First-principles data

According to r2SCAN, La₃RuGa (space group Fmmm) has a unit cell dimension a of 6.756 angstrom, a lattice parameter b of 9.567 angstrom, a unit-cell edge length c of 16.34 angstrom, a ρ of 7.387 g/cm3, an average nearest-neighbor distance ⟨d_NN⟩ of 2.929 angstrom and a shortest Ru–neighbor distance in the first coordination shell of 3.030 angstrom.
According to r2SCAN+rVV10, WSn₂S₄Se₂ (space group P1̄) (C2/m order) has a mean atomic volume of 22.9 Å3/atom.
According to r2SCAN, CsRbWO4 (space group I-4) has a formation energy per atom of -2.30 eV atom⁻¹.
According to HSE06, Ni₃Sn₄ (space group C2/m) (+4.5% shear strain between [001] and [010]) has a calculated band gap of 0.00 eV. In the lab, unstrained Ni3Sn4 (C2/m) shows a band gap of 0 eV (metallic, no gap).
At the r2SCAN level, Cd₃Hg₂ZnTe₆ (space group P3m1) (+2.4% biaxial strain in the (0001) plane) shows a mean atomic volume of 35.3 Å3/atom.
According to PET-OMat-S (machine-learned potential), KAgPtF₆ (space group P312) (+2% biaxial strain in the (0001) plane) has a mean atomic volume of 18.8 Å3/atom.
According to HSE06, Sr4CuAg3Zn2 (space group Cm) (-1% biaxial strain in the (001) plane) has a calculated band gap of 0.00 eV.
According to r2SCAN, Mg₂Zn₂S₃Se (space group R3̄m) has a formation energy per atom of -1.13 eV atom⁻¹.
At the MACE-MPA-0 (machine-learned potential) level, hexagonal iron germanide (+1.5% uniaxial strain along [0001]) shows a mean atomic volume of 14.4 Å3/atom. In the lab, unstrained FeGe (P213) shows a volume of 12.89 Å³/atom (diffraction).
According to SevenNet-l3i5 (machine-learned potential), Rh₅Ni (space group P3̄m1) has a mean atomic volume of 13.8 Å3/atom.
At the r2SCAN+rVV10+SOC level, Zn6SSe2Te3 (space group Amm2) (remark: doubtful: it includes the strain energy of another functional's geometry) shows a formation energy per atom of -0.66 eV atom⁻¹.
According to PET-OMat-S (machine-learned potential), V₄CrNi₃ (space group P4/mmm) has a C11 of 212.3 GPa, a C12 of 222.3 GPa, a C13 of 140.4 GPa, a C33 of 280.3 GPa and a C44 of 43.55 GPa.
At the MACE-MPA-0 (machine-learned potential) level, titanium tritelluride (space group P4/mmm) shows a lowest ω_opt(Γ) (< 0 if imaginary) of 39.07 cm⁻¹.
According to r2SCAN+D3(BJ)-ATM, AgZnGaSe₃ (space group Cm) (+1% uniaxial strain along [010]) has an elastic strain energy of 0.466 meV per atom and a stress along the uniaxial loading direction (positive for tension) of 0.620 GPa.
According to EV93, Cr₂RhCu (space group P4/mmm) has a DOS within ~0.4 eV of E_F of 1.082 states/eV per atom and a largest atomic spin magnetic moment of 1.851 μ_B.
According to r2SCAN, MgHg₄STe₄ (space group I4̄m2) (remark: without LO-TO splitting) has a highest Γ-point phonon frequency of 271 cm⁻¹.
At the rev-vdW-DF2 level, Cd2GeSe4 (space group I-4) (remark: doubtful: it includes the strain energy of another functional's geometry) shows a ΔE relative to Aem2 of -58.68 meV per atom.
According to HSE06, W2SO5 (space group P4mm) (+1.2% shear strain between [001] and [110]) has an average nearest-neighbor distance ⟨d_NN⟩ of 1.866 angstrom, a shortest O–neighbor distance in the first coordination shell of 1.694 angstrom and a maximum first-shell O–neighbour separation r_max of 1.896 angstrom.
According to EAM (force field), Co₂Pt₂Ni (space group Imm2) has a bulk modulus of 202 GPa.
According to r2SCAN, Ca₃CuN₂O (space group P4/mmm) (+3% uniaxial strain along [001]) has a DOS within ~0.2 eV of E_F of 0.543 states/eV per atom, an elastic strain energy of 8.216 meV per atom and a stress along the uniaxial loading direction (positive for tension) of 5.621 GPa.
According to r2SCAN, InGaAlSb₃ (space group Cm) (-3% uniaxial strain along [001]) (remark: without LO-TO splitting) has a highest Γ-point phonon frequency of 309 cm⁻¹.
At the PET-OMAD-S (machine-learned potential) level, In₆WO₁₂ (space group R3̄) (+1.8% shear strain between [1-100] and [0001]) shows an elastic strain energy of 0.952 meV per atom and a τ of 1.365 GPa.
According to PBEsol+DMFT, NbAg5 (space group P4/mmm) has a maximum long-time d-shell magnetic moment in the paramagnetic phase of 0.197 μ_B, a largest instantaneous d-shell magnetic moment of 1.801 μ_B and a m*/m_band of 1.093.
According to PBEsol, Mn₂Fe₅Zn (space group I4/mmm) (remark: doubtful) has a formation energy per atom of 0.02 eV atom⁻¹.
According to PBEsol+D3, BaMgAsH (space group P4/nmm) has a C13 of 29.24 GPa, a C33 of 40.16 GPa, a C44 of 35.06 GPa, a Poisson's ratio (Voigt–Reuss–Hill average) of 0.216, a longitudinal wave velocity of the polycrystalline aggregate of 4.130 km s⁻¹ and an isotropic aggregate V_S of 2.484 km s⁻¹.
According to r2SCAN, Ni₅Co₂Sn (space group I4/mmm) has a bulk modulus of 197 GPa.
According to LDA, CaFe₂Si₂ (space group I4/mmm) (-1% uniaxial strain along [001]) has a magnetic moment of 0.00 μ_B/atom.
According to SCAN, SrNiPdSi (space group P6̄m2) has a DOS within ~0.2 eV of E_F of 0.513 states/eV per atom.
At the MACE-MPA-0 (machine-learned potential) level, ZrCo₂P₂ (space group P3̄m1) shows a bulk modulus of 152 GPa.
At the PBEsol level, Pt2PdMn3 (space group P3m1) (spins alternating (11-20) planes) shows a magnetic moment of 0.00 μ_B/atom.
According to MACE-MPA-0 (machine-learned potential), K2NiF4-type dicalcium silicate has a bulk modulus of 157 GPa. As measured, Ca2SiO4 (P21/c) has a bulk modulus of 103 GPa (powder).
According to PBEsol, LiAg2TaSe4 (space group P222) has a mean atomic volume of 25.0 Å3/atom.